Simulation summary

InGaAl2Sb4 [P1, #1], Cm ordering, 54% unlike pairs | PBE | a-axis length 4.472 Å | b-axis length 7.739 Å | unit cell dimension c 7.752 Å | density ρ 4.762 g/cm³ | average nearest-neighbour interatomic distance 2.709 Å
HfTiO4 [C2/m, #12], ε_biax = +0.8% in the (001) plane | PBEsol | a-axis length 10.84 Å | b-axis length 3.909 Å | unit cell dimension c 7.710 Å | density ρ 6.354 g/cm³ | average nearest-neighbour interatomic distance 1.963 Å | min. Ti–1NN distance 1.925 Å [measured: unstrained HfTiO4 (Pbcn): density 7.21 g/cm³]
MnCoSb4 [P2/m], +2% uniaxial strain along [100] | PBEsol | a-axis length 5.795 Å | b-axis length 3.260 Å | unit cell dimension c 6.440 Å | density ρ 8.203 g/cm³ | average nearest-neighbour interatomic distance 2.542 Å | min. Mn–1NN distance 2.590 Å
TmVSi3 [P63/mmc] | PBE | a-axis length 5.958 Å | unit cell dimension c 5.408 Å
TiSO5 [Pnma] | PBEsol | a-axis length 11.11 Å | b-axis length 5.255 Å | unit cell dimension c 6.588 Å | density ρ 2.762 g/cm³ | average nearest-neighbour interatomic distance 1.561 Å | min. S–1NN distance 1.463 Å [measured: a = 10.953, b = 5.152, c = 6.426 Å (298 K, diffraction, on the paper's own axes); TiSO5 (phase not stated): density 2.96 g/cm³]
In4PAsSb2 [Cm, #8], ε_biax = +1% in the (001) plane | PBEsol | a-axis length 14.85 Å | b-axis length 4.464 Å | unit cell dimension c 7.595 Å | density ρ 5.426 g/cm³ | average nearest-neighbour interatomic distance 2.651 Å | min. In–1NN distance 2.558 Å
MoReSe4 [P-6m2, #187] | PBE+D3(BJ) | a-axis length 3.256 Å | unit cell dimension c 12.64 Å | density ρ 8.558 g/cm³ | average nearest-neighbour interatomic distance 2.525 Å
Fe3NiSb3As5 [Pm, #6] | PBE | a-axis length 5.441 Å | b-axis length 3.113 Å | unit cell dimension c 12.39 Å | density ρ 7.647 g/cm³ | average nearest-neighbour interatomic distance 2.412 Å | lattice angle β of the conventional cell 90.77 °
PtFe4O5 [P2/m, #10] | PBE+U | a-axis length 4.368 Å | b-axis length 5.389 Å | unit cell dimension c 11.11 Å | lattice angle β of the conventional cell 101.0 °
FePt3 [P4/mmm, #123] | PBEsol | a-axis length 3.866 Å | unit cell dimension c 3.825 Å | density ρ 18.62 g/cm³ | average nearest-neighbour interatomic distance 2.719 Å | min. Pt–1NN distance 2.719 Å | longest Pt–neighbour distance in the first coordination sphere 2.734 Å [measured: FePt3 (isoferroplatinum, Pm-3m): density 18.41 g/cm³ (calculated from X-ray cell)]
VSnS4 [P-3m1, #164] | PBE+D3(BJ) | a-axis length 3.473 Å | unit cell dimension c 11.26 Å | density ρ 4.204 g/cm³ | average nearest-neighbour interatomic distance 2.470 Å | min. S–1NN distance 2.408 Å | longest S–neighbour distance in the first coordination sphere 2.532 Å
Si2GeSn [P3m1, #156], -3% uniaxial deformation along [11-20] | LDA | a-axis length 4.035 Å | unit cell dimension c 13.39 Å | density ρ 4.442 g/cm³ | average nearest-neighbour interatomic distance 2.413 Å | min. Ge–1NN distance 2.366 Å | longest Ge–neighbour distance in the first coordination sphere 2.624 Å
CdSnZn2O4 [Imm2], at 7.5 GPa | PBE+D3(BJ) | a-axis length 5.575 Å | b-axis length 5.589 Å | unit cell dimension c 6.801 Å | density ρ 6.675 g/cm³ | average nearest-neighbour interatomic distance 2.067 Å | min. O–1NN distance 2.017 Å
La5YO9 [Cm, #8] | r²SCAN | a-axis length 13.85 Å | b-axis length 3.910 Å | unit cell dimension c 9.087 Å | density ρ 6.429 g/cm³ | average nearest-neighbour interatomic distance 2.367 Å | lattice angle β of the conventional cell 103.3 °
beta-FeB [Pnma, #62], ε_biax = -0.75% in the (001) plane | PBE | a-axis length 5.403 Å | b-axis length 2.925 Å | unit cell dimension c 4.029 Å | density ρ 6.953 g/cm³ | average nearest-neighbour interatomic distance 1.960 Å | min. Fe–1NN distance 2.135 Å [measured: FeB (Pnma): a = 5.505 Å (powder XRD, on the paper's own axes); unstrained FeB (Pnma): density 6.75 g/cm³]
NiSiC [F-43m] | PBEsol | a-axis length 5.004 Å | density ρ 5.237 g/cm³ | average nearest-neighbour interatomic distance 2.167 Å
NbW2MoS8 [Pmm2] | PBE+D3(BJ) | a-axis length 3.193 Å | b-axis length 11.97 Å | unit cell dimension c 5.537 Å | density ρ 6.378 g/cm³ | average nearest-neighbour interatomic distance 2.411 Å | min. Mo–1NN distance 2.410 Å
Sn4Ge3C [P-43m], -1.2% uniaxial strain along [111] | PBEsol | a-axis length 5.827 Å | density ρ 5.916 g/cm³ | average nearest-neighbour interatomic distance 2.402 Å | min. Sn–1NN distance 2.275 Å | longest Sn–neighbour distance in the first coordination sphere 2.283 Å | avg. transverse strain ε_T 0.301 %
Cd2AsCl [P3m1], +2% biaxial strain in the (0001) plane | PBE | a-axis length 4.594 Å | unit cell dimension c 6.931 Å | density ρ 4.394 g/cm³ | average nearest-neighbour interatomic distance 2.667 Å | min. Cd–1NN distance 2.571 Å | longest Cd–neighbour distance in the first coordination sphere 2.867 Å
Li2Sn2C3 [R3m, #160], pressure: 4 GPa | PBEsol | a-axis length 3.446 Å | unit cell dimension c 27.21 Å | density ρ 5.115 g/cm³ | average nearest-neighbour interatomic distance 2.134 Å | min. Sn–1NN distance 2.100 Å | longest Sn–neighbour distance in the first coordination sphere 2.192 Å
MgCo2O3 [Immm, #71] | PBE+U | a-axis length 3.029 Å | b-axis length 4.144 Å | unit cell dimension c 9.094 Å
PdAuAgBi [R-3m, #166], pressure: 10 GPa | PBE | a-axis length 4.683 Å | unit cell dimension c 23.06 Å | density ρ 14.11 g/cm³ | average nearest-neighbour interatomic distance 2.859 Å | min. Bi–1NN distance 2.857 Å | longest Bi–neighbour distance in the first coordination sphere 2.890 Å
SrTiO3 [Amm2, #38], -1.5% uniaxial deformation along [001] | PBE | a-axis length 3.947 Å | b-axis length 5.599 Å | unit cell dimension c 5.528 Å | density ρ 4.988 g/cm³ | average nearest-neighbour interatomic distance 2.071 Å | min. Sr–1NN distance 2.685 Å [measured: unstrained SrTiO3 (Pm-3m): density 5.11 g/cm³ (theoretical full density)]
NaCdCoF6 [P321, #150] | PBE+U | a-axis length 9.367 Å | unit cell dimension c 4.818 Å